Computed values

crystal, space group, system, measured, method, remark, result
AgO2Rb, "Pmmm, #47", constrained to the KAgO2 lattice, -, N12, without LO-TO splitting, highest optical phonon frequency at Γ 582 cm⁻¹
LiO, "P42/mnm, #136", uniaxial strain ∥ [100]: +0.8%, "unstrained LiO (P63/mmc): optical gap = 3.0 eV (powder, 295 K, UV/Vis diffuse reflectance)", PBEsol, -, computed minimum direct band gap 3.571 eV
Ca2Zn2OSe2F2, I4/mmm, -, -, LDA, doubtful: it includes the strain energy of another functional's geometry, formation energy from the elements -2.26 eV atom⁻¹
BeCdS2SeZn, "P21, #4", -, -, HSE06, -, computed band gap 3.14 eV
AlBN2, "Pm, #6", -, -, r2SCAN+rVV10, -, shortest center-to-vertex distance in the N coordination polyhedron 1.369 Å; maximum distance from N to its first-shell neighbors 1.607 Å
ordered AgGe0.5Si0.5S2, "Fmm2, #42", -, -, r2SCAN, -, lowest zone-centre optic mode frequency (negative when imaginary) 29.46 cm⁻¹
2H delafossite AlCuO2, -, uniaxial strain ∥ [1-100]: -3%, unstrained AlCuO2 (P63/mmc): volume = 9.99 Å³/atom (diffraction), MS-B86bl, -, average volume per atom 10.0 Å3/atom
CuAl3P2Te2, P-4m2, -, -, PBEsol, -, electron band mass 0.39 m_e
MgZn4S2Se3, R3m, -, -, MACE-MPA-0 (machine-learned potential), -, lowest zone-centre optic mode frequency (negative when imaginary) 36.16 cm⁻¹
AgKNbO4Rb, "I-4, #82", -, -, MACE-MPA-0 (machine-learned potential), -, modulus of rigidity (Hill average) 10.76 GPa; VRH-averaged elastic modulus E 29.45 GPa; elastic stiffness c11 51.29 GPa; elastic stiffness c12 27.18 GPa; elastic stiffness c13 33.22 GPa; elastic stiffness c33 46.18 GPa
C2ScTa, "R3m, #160", -, -, PBEsol, without LO-TO splitting, highest optical phonon frequency at Γ 676 cm⁻¹
ordered Hg0.5Mg0.5Se0.75Te0.25, "P-4m2, #115", +1.6% isotropic strain within the (100) plane, -, r2SCAN, -, lowest zone-centre optic mode frequency (negative when imaginary) 12.98 cm⁻¹
LaNRu2Si2, "I4/mmm, #139", "uniaxially strained by +3% along [110], zero transverse strain", -, PBEsol, without LO-TO splitting, highest optical phonon frequency at Γ 942 cm⁻¹
CdF2, Pnma, -, CdF2 (Fm-3m): volume = 13.03 Å³/atom (diffraction), PBEsol, -, average volume per atom 12.0 Å3/atom
orthorhombic tridymite (O2Si), "C2221, #20", +2% isotropic strain within the (100) plane, -, HSE06, -, maximum distance from Si to its first-shell neighbors 1.613 Å; out-of-plane strain normal to (100) 1.242 %
Ru2Si, P-62m, -, -, PET-OMat-S (machine-learned potential), -, lowest zone-centre optic mode frequency (negative when imaginary) 108.3 cm⁻¹
Zr2VCN2, Cm, -, -, r2SCAN, -, formation energy from the elements -1.00 eV atom⁻¹
4H-SZn, -, uniaxial strain ∥ [0001]: -0.5%, "unstrained SZn (4H, P63mc): a = 3.806, c = 12.44 Å; unstrained SZn (phase not stated): density = 4.079 g/cm³ (300 K)", HSE06, -, a 3.847 Å; length of lattice vector c 12.51 Å; density 4.037 g/cm3; mean nearest-neighbor separation 2.351 Å; shortest center-to-vertex distance in the Zn coordination polyhedron 2.349 Å; maximum distance from Zn to its first-shell neighbors 2.353 Å
ordered GaP0.2As0.6Sb0.2, "R3m, #160", -, -, N12, -, average volume per atom 23.1 Å3/atom
Rh2SbAsSe2, P21, -, -, r2SCAN, -, average volume per atom 19.0 Å3/atom
As5BIn4, "Imm2, #44", -, -, SevenNet-l3i5 (machine-learned potential), -, formation energy from the elements -0.08 eV atom⁻¹
Al3P2As, P3m1, at 1 GPa, -, HSE06+BSE, -, refractive index at 589 nm including excitonic effects 3.164
Ag3O4P, "P-3m1, #164", uniaxial strain ∥ [11-20]: -0.5%, -, mTASK, -, computed minimum direct band gap 1.913 eV
ordered Ge0.125Si0.875, "P-4m2, #115", uniaxial strain ∥ [001]: -1.5%, -, PET-OMAD-S (machine-learned potential), -, average volume per atom 20.2 Å3/atom
O10Sr4Ti3, "I4/mmm, #139", +1% isotropic strain within the (001) plane, -, r2SCAN, -, out-of-plane strain normal to (001) -0.642 %
HfS10Sn4, "C2/m, #12", -, -, evGW0@PBEsol, -, computed minimum direct band gap 2.127 eV
Hf3S4Te2, "P3m1, #156", -, -, r2SCAN+D3(BJ), -, "near-Fermi-level density of states (DOS, window half-width ≈ 0.2 eV) 0.188 states/eV per atom"
ordered BeZnS1.25Se0.75, "R3m, #160", -, -, HSE06, -, computed band gap 3.26 eV
Au2NiPdSb8, "I4/mmm, #139", -, -, HSEsol, -, average volume per atom 23.8 Å3/atom
AsBaHgRb, "F-43m, #216", -, -, PBEsol, -, computed band gap 0.58 eV
BeMgSe4Zn2, "P3m1, #156", -, -, SevenNet-0 (machine-learned potential), -, bulk elastic modulus 59 GPa
MgYCo4, F-43m, -, -, mBEEF, -, computed band gap 0.00 eV